{"formula": "trigonal AgPd", "sg": "P3m1, #156", "xc": "rev-vdW-DF2", "atomic volume [Å3/atom]": 16}
{"formula": "tetragonal LaNiSb2", "sg": "P4/nmm, #129", "case": "(110) biaxial strain, ε = -0.5%", "xc": "LDA", "density of states N(E) averaged over approximately EF ± 0.2 eV [states/eV per atom]": 0.655}
{"formula": "trigonal TiMoSi3C5", "sg": "P3m1, #156", "xc": "HSEsol", "atomic volume [Å3/atom]": 11}
{"formula": "trigonal tellurium (Te)", "sg": "P3_121, #152", "xc": "PBEsol", "remark": "doubtful: it relaxed to a cell whose proportions differ from the given one's by over 8%", "wavenumber of the lowest-lying optical phonon at the Brillouin zone centre (negative if imaginary) [cm^-1]": 81.85}
{"formula": "Sr2BiCl", "sg": "R-3m", "xc": "PBEsol", "compression modulus [GPa]": 23}
{"formula": "FeAs2", "sg": "Pnnm", "xc": "HSE06", "wavenumber of the lowest-lying optical phonon at the Brillouin zone centre (negative if imaginary) [cm^-1]": 138.2}
{"formula": "Sc2NiIn", "sg": "P4/mmm", "xc": "LDA", "wavenumber of the lowest-lying optical phonon at the Brillouin zone centre (negative if imaginary) [cm^-1]": 102.0}
{"formula": "Zr2In2N", "sg": "R-3m", "xc": "PBEsol", "density of states N(E) averaged over approximately EF ± 0.2 eV [states/eV per atom]": 0.449, "Hill-averaged shear modulus GH [GPa]": 54.17, "E_Hill [GPa]": 140.2, "elastic tensor component C11 [GPa]": 201.8, "elastic tensor component C12 [GPa]": 51.10, "elastic tensor component C13 [GPa]": 72.95}
{"formula": "CsRb4I2Cl3", "sg": "Immm", "xc": "LDA", "atomic volume [Å3/atom]": 39}
{"formula": "ScB4N5", "sg": "I-4m2", "xc": "HSE06", "ΔEf [eV per atom]": -0.9}
{"formula": "triclinic H3S2", "sg": "P1, #1", "case": "pressure: 1.5 GPa", "xc": "rVV10", "atomic volume [Å3/atom]": 13}
{"formula": "monoclinic Mg2CoZnCu2", "sg": "C2/m, #12", "xc": "HISS", "computed band-gap energy [eV]": 0.0}
{"formula": "CaFeO2", "sg": "C2/m", "xc": "HSE06", "atomic volume [Å3/atom]": 13, "experiment": "CaFeO2 (P4/mmm): volume = 12.69 Å³/atom (diffraction)"}
{"formula": "tetragonal copper gallium diselenide (CuGaSe2)", "sg": "I-42m, #121", "xc": "r2SCAN", "ΔEf [eV per atom]": -0.5, "experiment": "CuGaSe2 (I-42d): formation enthalpy = -0.8203 eV/atom"}
{"formula": "tetragonal LiCuInAlSe4", "sg": "I-4, #82", "xc": "HISS", "elastic tensor component C33 [GPa]": 74.97, "elastic tensor component C44 [GPa]": 30.79, "maximum zone-centre phonon frequency ω_max of the modelled cell [cm^-1]": 380.8, "Cu2InAlSe4–Li2InAlSe4 mixing energy (I-4 endmembers as reference) [meV/atom]": 5.223, "ν (Hill average)": 0.304, "polycrystalline longitudinal sound velocity [km/s]": 4.182}
{"formula": "tetragonal CaSnTe2", "sg": "P4/mmm, #123", "case": "(001) biaxial strain, ε = -4.5%", "xc": "SOGGA11", "atomic volume [Å3/atom]": 29}
{"formula": "monoclinic ZrTi2C", "sg": "C2/m, #12", "xc": "r2SCAN", "density of states N(E) averaged over approximately EF ± 0.4 eV [states/eV per atom]": 0.856, "maximum zone-centre phonon frequency ω_max of the modelled cell [cm^-1]": 619.6}
{"formula": "As2O3", "sg": "P31c", "xc": "HSE06", "computed minimum vertical band gap [eV]": 4.090, "experiment": "As2O3 (monoclinic, P21/c): band gap = 4.0 eV"}
{"formula": "ZnGa4P4S", "sg": "R3m", "case": "+1% biaxial strain in the (11-20) plane", "xc": "HSE12", "computed minimum vertical band gap [eV]": 2.640}
{"formula": "cubic NaLuRuH6", "sg": "F-43m, #216", "case": "shear strain of +4.5% between the [110] and [001] directions", "xc": "PBEsol", "static dielectric constant κ": 13}
{"formula": "chalcopyrite AgGaSe2", "sg": "I-42d", "xc": "PET-MAD-S 1.6 (machine-learned potential)", "ΔEf [eV per atom]": -0.5, "experiment": "formation enthalpy = -239.4 kJ/mol (298 K, EMF)"}
{"formula": "monoclinic ordered PtSi0.75Ge0.25", "sg": "Pm, #6", "case": "[001] axis strained by -3%, remaining dimensions unchanged", "xc": "PET-MAD-S 1.6 (machine-learned potential)", "remark": "without LO-TO splitting", "highest Γ-point phonon frequency [cm^-1]": 394}
{"formula": "nadorite (PbSbO2Cl)", "xc": "r2SCAN", "atomic volume [Å3/atom]": 19, "experiment": "volume = 18.69 Å³/atom (diffraction)"}
{"formula": "tetragonal calcium iodide (CaI2)", "sg": "P4_2/mnm, #136", "xc": "WC", "ΔEf [eV per atom]": -1.8, "experiment": "CaI2 (P-3m1): formation enthalpy = -127.8 kcal/mol"}